When VAlNAs [#156] is calculated with PBEsol (remark: without LO-TO splitting), the highest phonon wavenumber at q = 0 (without LO–TO splitting) is 599 cm-1.
We ran PET-OMAD-S (machine-learned potential) on TiAl3-type InPd3 (remark: without LO-TO splitting) and found that its highest phonon wavenumber at q = 0 (without LO–TO splitting) is 202 cm-1.
We ran PBEsol on In2AlPSb2 [#119] (remark: without LO-TO splitting) and found that its highest phonon wavenumber at q = 0 (without LO–TO splitting) is 326 cm-1.
When YInN2 [#156] is calculated with MACE-MPA-0 (machine-learned potential) (remark: without LO-TO splitting), the highest phonon wavenumber at q = 0 (without LO–TO splitting) is 480 cm-1.
When NbV [#221] is calculated with LDA (remark: without LO-TO splitting), the highest phonon wavenumber at q = 0 (without LO–TO splitting) is 247 cm-1.
When LiAg [Pm-3m] (on the lattice of MgAg) is calculated with PBE+D3(BJ) (remark: without LO-TO splitting), the highest phonon wavenumber at q = 0 (without LO–TO splitting) is 271 cm-1.
When Os [#194] is calculated with SevenNet-l3i5 (machine-learned potential) (remark: without LO-TO splitting), the highest phonon wavenumber at q = 0 (without LO–TO splitting) is 193 cm-1.
We ran PET-OMat-S+D3(BJ) (machine-learned potential) on berndtite (SnS2) [#164] (at a pressure of 3 GPa) (remark: without LO-TO splitting) and found that its highest phonon wavenumber at q = 0 (without LO–TO splitting) is 337 cm-1. In experiments on SnS2 (P-3m1) at ambient pressure, the highest zone-centre phonon is 339 cm⁻¹ (single crystal, room-temperature far-infrared reflectivity).